Task: estimate the PET-MAD-S 1.6 (machine-learned potential) result for strontium-site barium (BaSr) in SrLaSi4 [I-4m2] (1 of 9 replaced).
Answer: substitution energy 0.22 eV

Q: What does DFT-r2SCAN give for Ti8Cd2CuAg [Pmm2]?
A: The density of states within about 0.4 eV of the Fermi level is 0.880 states/eV per atom.

Task: estimate the PET-OMat-S (machine-learned potential) result for a neutral aluminum antisite on the ruthenium site (AlRu) (next to 8 Al, 1 Co and 5 Ru) in Ru2CoCu2Al5 [P4mm] (supercell size: 40 atoms, reference: pure elements).
Answer: formation energy 0.52 eV

Q: What does DFT-r2SCAN give for ordered In0.875Al0.125 [Fm-3m]?
A: The lattice constant a is 9.301 Å.

Q: What does DFT-PBEsol give for the neutral sulfur vacancy (VS) (site 3 of 4) in Cd6ZnS7 [I-4m2] (supercell size: 28 atoms, reference: pure elements)?
A: The formation energy is 2.59 eV.

Q: What does DFT-PBEsol give for the (11-20) surface plane of ordered Sn0.2Ge0.8S0.4Te0.6 [R3m] (film 4.1 angstroms in thickness)?
A: The calculated band gap is 0.89 eV.

Task: estimate the DFT-PBEsol result for ScCr2Ga4 [I4/mmm].
Answer: lowest optical phonon at the zone centre (negative if imaginary) 103.9 cm⁻¹

Task: estimate the r2SCAN+SOC result for MoPAs [C2/m].
Answer: density of states within about 0.2 eV of the Fermi level 0.229 states/eV per atom

Task: estimate the DFT-HSE06 result for germanium-site bismuth (BiGe) in alpha-GeTe [R3m] (1 of 27 replaced) (remark: doubtful: the k-mesh, or the interpolation on it, may be too coarse).
Answer: calculated widest gap near the Fermi level 0.769 eV
Experiment gives undoped GeTe (distorted rock salt, R3m) a band gap of 0.6 eV.

Q: What does DFT (LDA) give for the neutral carbon vacancy (VC) (site 2 of 3) in Si6C5Ge [C222] (supercell size: 72 atoms, reference: pure elements) (remark: doubtful: it includes the strain energy of another functional's geometry)?
A: The formation energy is 2.45 eV.

Q: What does DFT-r2SCAN give for cadmium-site indium (InCd) (site 1 of 5) in Cd5ZnS5Te [P3m1] (1 of 20 replaced)?
A: The lattice constant a is 4.189 Å, the lattice constant c is 20.61 Å, the mean distance from the doped site to its 4 nearest neighbours is 2.560 Å and the change in volume per atom is 0.825 %.

Task: estimate the r2SCAN+SOC result for a neutral strontium antisite on the barium site (SrBa) (site 2 of 2) in ordered Ba0.8Sr0.2Te [R-3m] (supercell size: 30 atoms, reference: pure elements) (remark: doubtful: it includes the strain energy of another functional's geometry).
Answer: formation energy 0.23 eV

Q: What does DFT-HSE06 give for Sc5Si2Te [Fmmm]?
A: The density of states within about 0.4 eV of the Fermi level is 0.882 states/eV per atom.

Task: estimate the r2SCAN50 result for Si substituting for Ti in 1T-TiS2 [P-3m1] (1 in 9).
Answer: calculated widest gap near the Fermi level 2.814 eV and calculated gap between filled and empty levels 2.814 eV
In the lab, undoped TiS2 (1T, P-3m1) shows a band gap of 0.17 eV.

Q: What does DFT-PBEsol give for chlorine-site selenium (SeCl) in SrH12O6Cl2 [P321] (1 of 4 replaced)?
A: The substitution energy is 3.17 eV.

Task: estimate the WC result for SrNi2F6 [P-31m].
Answer: largest spin moment on one atom 1.681 μB